Computed values

RbCoO2 (space group C2/c); r²SCAN+U; net magnetic moment: 0.20 μB per atom
Sr2La3Cr2Ti2N10 (space group I4/mmm); r2SCAN meta-GGA; volume: 13.9 Å³ per atom
triclinic WZrCaN₄ (space group P-1); r2SCAN meta-GGA; density: 6.00 g/cm³; cohesive energy: 6.26 eV/atom
GaVMn<sub>2</sub> (space group Fm-3m); GGA-PBEsol; largest atomic moment: 1.28 μB; magnetisation: 0.48 T; size of the spin polarisation at Fermi level: 90 % [measured: ordered moment = 1.28 μB (for Mn, with roughly 8% anti-site disorder, at 6 K, by neutron diffraction), net moment = 0.47 μB/atom (at 5 K, on a polycrystal)]
VLiN<sub>2</sub> (space group Pmc2<sub>1</sub>), no spin; r2SCAN meta-GGA; formation energy: -0.98 eV per atom
Y<sub>2</sub>Ge (space group R-3); r2SCAN meta-GGA; density: 5.30 g/cm³; energy above competing phases: 18 meV/atom; cohesive energy: 4.85 eV/atom; states at Fermi level: 0.44 per eV per atom
Be<sub>2</sub>O<sub>7</sub>N<sub>2</sub> (space group Pa-3), (111) surface; r2SCAN meta-GGA; surface energy: 0.19 J/m²
Hf2W3Zn (space group R-3m); r2SCAN meta-GGA; net magnetic moment: 0.00 μB per atom
HfLaSbO<sub>5</sub> (space group P2); r²SCAN+rVV10; net magnetic moment: 0.00 μB per atom
Hf<sub>2</sub>NiSrO<sub>6</sub> (space group P2<sub>1</sub>); r²SCAN+U; net magnetic moment: 0.00 μB per atom
SiI<sub>4</sub> (space group I-42m), (110) surface; r2SCAN meta-GGA; surface energy: 0.03 J/m²
In3P (space group Cmc21), no spin; r²SCAN+rVV10; volume: 26.4 Å³ per atom
Zn<sub>2</sub>IrSb (space group Cmcm); r²SCAN+rVV10; net magnetic moment: 0.00 μB per atom
Al<sub>2</sub>Ni<sub>2</sub>YSi (space group P6/mmm); r2SCAN meta-GGA; theoretical band gap: 0.00 eV
RuInSr<sub>3</sub>O<sub>6</sub> (space group R-3c), double counting: following, bands: pbesol, kelvin: 600; PBEsol+DMFT at 600 K, paramagnetic; gap of the paramagnet by DMFT: 1.0 eV; paramagnet's largest lasting local moment along one axis by DMFT: 0.92 μB; largest instantaneous local moment along one axis by DMFT: 1.37 μB
TiCa<sub>3</sub>N<sub>3</sub> (space group Cmcm); r2SCAN meta-GGA; shear modulus: 47 GPa; Young's modulus: 119 GPa
RbPO<sub>3</sub> (space group R3m), (11-20) surface; r2SCAN meta-GGA (remark: perhaps lowered by a distortion); surface energy: 0.18 J/m²
GaAlTe2 (space group Cmc21); a fit to the RPA's screening (on r²SCAN's bands); inverse range of the screening: 1.11 Å⁻¹
GeC (space group P2<sub>1</sub>/m); r²SCAN+rVV10; net magnetic moment: 0.00 μB per atom
Hg<sub>2</sub>PbF<sub>6</sub> (space group Cmce), (111) surface; r2SCAN meta-GGA (remark: perhaps lowered by a distortion); surface energy: 0.28 J/m²
La12V6Sn (space group R-3); r2SCAN meta-GGA; bulk modulus: 34 GPa
VSnPt<sub>2</sub>Se<sub>6</sub> (space group Pnnm); r²SCAN+rVV10; volume: 21.6 Å³ per atom
MnNbSi (space group Pnma), double counting: fixed, bands: pbesol, kelvin: 600; PBEsol+DMFT at 600 K with a fixed double counting; magnetic ions' share of the states at the poorer edge of the gap by DMFT, taken as 0 if there is no gap or a wide band sets it: 0.00 %
HgPtCs<sub>2</sub> (space group P-3m1), (02-21) surface; r2SCAN meta-GGA; work function: 1.75 eV
AuAs<sub>3</sub> (space group I-42d), (102) surface; r²SCAN+rVV10; surface energy: 0.42 J/m²
Ti2Fe3IrSi2 (space group I-42d); r2SCAN meta-GGA; density: 8.80 g/cm³; cohesive energy: 5.57 eV/atom
HfNi4As4 (space group P21/m); r²SCAN+rVV10; volume: 14.5 Å³ per atom
Li4SeS4 (space group C2/m); HSEsol; volume: 22.6 Å³ per atom
Mn2MoO6 (space group P-1); r²SCAN+U (remark: the magnetic order is undecided); largest atomic moment: 4.09 μB; magnetisation: 0.30 T; lead of parallel spins over the best other order: -12 meV per magnetic atom
Ir<sub>2</sub>Co<sub>4</sub>MnB<sub>5</sub> (space group P-3m1); r2SCAN meta-GGA; formation energy: -0.09 eV per atom
Ca2NiAg (space group C2/m); r2SCAN meta-GGA; volume: 25.6 Å³ per atom
NbPdAgO<sub>4</sub> (space group Pmna); r2SCAN meta-GGA; theoretical least direct gap: 1.05 eV